Ca6SiGe5 (C2) / GAM / V/N 26 Å³/atom
Ti2VSi3 (Amm2), +1% biaxial strain in the (010) plane / r2SCAN meta-GGA / V/N 14 Å³/atom
Pb5HgSe6 (C2/m), biaxially strained by +1.5% in the (001) plane / r2SCAN meta-GGA / V/N 29 Å³/atom
MgCN2 (R-3m), uniaxial strain ε = -3% along [0001] / vdW-DF-cx / V/N 11 Å³/atom
Rb3CoH6 (Fm-3m), biaxially strained by +2.4% in the (111) plane / optB86b-vdW / V/N 16 Å³/atom
CsLaTa2O6 (Fm-3m) / SCAN / V/N 14 Å³/atom
WTi2O6 (C2) / MACE-MPA-0 (machine-learned potential) (remark: doubtful: it relaxed to a cell whose proportions differ from the given one's by over 8%) / V/N 21 Å³/atom
wurtzite MgS / PET-OMat-S (machine-learned potential) / V/N 23 Å³/atom [measured: MgS (Fm-3m): volume = 17.61 Å³/atom (diffraction)]
ScBiS3 (R3c), biaxially strained by +1% in the (0001) plane / HSE06 hybrid DFT / V/N 24 Å³/atom
ordered TiNiSi0.5Ge0.5 (P2_1/m) / r2SCAN meta-GGA / V/N 13 Å³/atom
WIr4Ag3 (I4/mmm) / GGA-PBEsol / V/N 15 Å³/atom
ordered Mg0.5Cd0.5S0.5Se0.5 (R3m) / MACE-MPA-0 (machine-learned potential) / V/N 27 Å³/atom
Ag3Cu2NiIn2 (R3m), at 15 GPa / PET-OMAD-S (machine-learned potential) / V/N 14 Å³/atom
Hf2TaCoSi4 (Pmm2) / r2SCAN meta-GGA / V/N 15 Å³/atom
TaPt2Ni (I4/mmm), uniaxial strain ε = +1% along [001] / MACE-MPA-0 (machine-learned potential) / V/N 15 Å³/atom
Ni7Mg (Fm-3m), -1% biaxial strain in the (001) plane / GGA-PBEsol / V/N 11 Å³/atom